Task: estimate the PET-OMAD-S (machine-learned potential) result for Sc2CuGa in P4/mmm, tetragonal.
Answer: average volume per atom 17.5 Å3/atom

Task: estimate the DFT-HSE06 result for MgVO3 in Cmcm, orthorhombic.
Answer: average volume per atom 13.8 Å3/atom
Experimentally, MgVO3 (Cmmm) has a volume of 13.88 Å³/atom (diffraction).

Task: estimate the DFT-HSE06 result for MgGe2O5 in Cmcm, orthorhombic.
Answer: average volume per atom 10.5 Å3/atom

Task: estimate the MACE-MPA-0 (machine-learned potential) result for tetragonal SRO in I4/mcm, tetragonal (+2% [001] uniaxial strain).
Answer: average volume per atom 12.6 Å3/atom
In experiments on unstrained SrRuO3 (Pnma), the volume is 12.08 Å³/atom (diffraction).

Task: estimate the DFT-PBEsol result for PtAg3 in Pm-3m, cubic (P = 8 GPa).
Answer: average volume per atom 15.4 Å3/atom

Task: estimate the DFT-PBEsol result for TiO2 in Pna21 (+2% uniaxial strain along [010]).
Answer: average volume per atom 24.2 Å3/atom
Experimentally, unstrained TiO2 (P42/mnm) has a volume of 10.41 Å³/atom (diffraction).

Task: estimate the r²SCAN+rVV10 result for TiNbNi8Ga2 in P-1, triclinic.
Answer: average volume per atom 11.8 Å3/atom

Task: estimate the DFT-PBEsol result for RbTlI2 in R3m, rhombohedral.
Answer: average volume per atom 44.6 Å3/atom